DFT results

At the DFT-PBEsol level, CoCu₅Al₆ (C2/m) shows a volume of 12.5 Å³/atom. At the rSCAN level, MgScAg2 (Fm-3m) shows a volume of 18.9 Å³/atom. In the lab, unstrained BN (F-43m) shows a volume of 5.91 Å³/atom (diffraction). At the DFT-PBEsol level, wurtzite boron nitride (-0.5% biaxial strain in the (11-20) plane) shows a volume of 5.8 Å³/atom. At the vdW-DF3-opt2 level, Mg₄Te₃S (P4̄3m) shows a volume of 30.6 Å³/atom. According to hybrid DFT (HSE06), Rb₂NaZrOF₅ (I4mm) has a volume of 16.9 Å³/atom. Experimentally, MgMoO4 (C2/m) at ambient pressure has a volume of 13.23 Å³/atom (293 K, diffraction). According to DFT-PBEsol, wolframite-type magnesium molybdate (P2/c) (at 4 GPa) has a volume of 10.6 Å³/atom. At the hybrid DFT (HSE06) level, Ca₂Al₃ (Immm) shows a volume of 24.7 Å³/atom. According to PET-OMat-S (machine-learned potential), LaAgAlSi₂ (I4mm) has a volume of 20.3 Å³/atom. According to MS2, Cu₇Ge (Fm3̄m) has a volume of 11.6 Å³/atom. At the DFT (LDA) level, Si₄CGe₃ (Amm2) shows a volume of 18.2 Å³/atom. At the DFT (LDA) level, AgSe (C2/m) (remark: doubtful: it relaxed to a cell whose proportions differ from the given one's by over 8%) shows a volume of 19.2 Å³/atom. According to DFT (r2SCAN), ScAgGa (P-6m2) (-0.75% uniaxial strain along [1-100]) has a volume of 18.3 Å³/atom.